Computed values

crystal	symmetry	case	theory	remark	result	expt.
Ni3Sn	Fm-3m	-	GGA-PBE	-	unit cell dimension a 5.938 Å; density ρ 9.351 g/cc; mean NN distance 2.571 Å	a = 5.98 Å (diffraction)
monoclinic Sc4In3N7	C2/m	-	GGA-PBE	-	mh* (harmonic average over directions) 0.490 m₀; isotropic shear modulus μ (Hill approximation) 112.3 GPa; modulus of elasticity (Hill average) 279.0 GPa; VRH Poisson's ratio 0.242; isotropic aggregate VP 7.371 km s⁻¹	-
trigonal YbMn2Sb2	P-3m1	-	r²SCAN+rVV10	-	V/N 25.6 Å³/atom	volume = 26.35 Å³/atom (diffraction)
monoclinic ordered MoS0.75Se0.5Te0.75	Pm	biaxially strained by +1% in the (001) plane	PBE+D3(BJ)	-	unit cell dimension a 5.741 Å; unit-cell edge length b 3.342 Å; cell length c 13.01 Å; density ρ 6.799 g/cc; mean NN distance 2.499 Å; shortest S nearest-neighbour distance 2.389 Å	-
tetragonal ordered Ti0.25Zr0.75O2	I4/mmm	pressure: 4 GPa	PET-MAD-S 1.6+D3(BJ) (machine-learned potential)	-	V/N 10.3 Å³/atom	-
TaCu	P-6m2	-	MACE-MPA-0 (machine-learned potential)	without LO-TO splitting	maximum zone-center phonon frequency (no LO-TO splitting) 163 cm-1	-
Ge3SiO8	P2/m	-	mBJ	-	calculated minimum direct band gap 4.075 eV	-
MnP-type FeAs	Pnma	pressure: 5 GPa	LDA	-	maximum local spin moment 0.806 μ_B	FeAs (orthorhombic MnP-type, Pnma) at ambient pressure: ordered moment = 0.5 μB (powder, for Fe, 12 K, neutron diffraction)
trigonal TaVCN	P3m1	biaxially strained by +4.5% in the (10-10) plane	LDA	-	density of states N(E) averaged over approximately EF ± 0.2 eV 0.726 states/eV per atom; mean Fermi speed 2.651 10⁵ m/s	-
hcp Co	-	(0001)-plane biaxial strain: +1.6%, cell clamped out of plane	GGA-PBE	doubtful	strain-induced change in total energy 8.920 meV per atom	-
monoclinic ordered ZnSe0.25Te0.75	Pm	-	Stillinger-Weber (force field)	-	isotropic shear modulus μ (Hill approximation) 26.00 GPa; modulus of elasticity (Hill average) 68.80 GPa; VRH Poisson's ratio 0.323; isotropic aggregate VP 4.222 km s⁻¹; transverse sound velocity vt of the polycrystalline aggregate 2.158 km s⁻¹; Debye temperature ΘD from the average sound velocity 240.3 K	-
monoclinic ordered GaP0.2As0.8	Cm	-	PET-OMat-S+D3(BJ) (machine-learned potential)	-	lowest optical phonon frequency at Γ (imaginary shown as negative) 60.40 cm-1	-
hexagonal ZrMoS4	P-6m2	biaxially strained by +1% in the (0001) plane	rev-vdW-DF2	-	unit cell dimension a 3.389 Å; cell length c 12.19 Å; density ρ 4.320 g/cc; mean NN distance 2.504 Å; shortest Zr nearest-neighbour distance 2.542 Å; longest Zr–X distance (X = first-shell neighbor) 2.542 Å	-
rhombohedral ordered In0.5Ga0.5P0.75As0.25	R3m	biaxially strained by -3% in the (0001) plane	RPBE	-	V/N 24.4 Å³/atom	-
tetragonal InLiO	P4/mmm	-	RPBE	-	E_f -1.06 eV atom⁻¹	-
tetragonal NaNbO3	P4/mbm	+1% biaxial strain in the (100) plane, other dimensions held	GGA-PBEsol	-	calculated band gap Eg 1.60 eV	unstrained NaNbO3 (Pbcm): band gap = 3.4 eV (approximate typical value)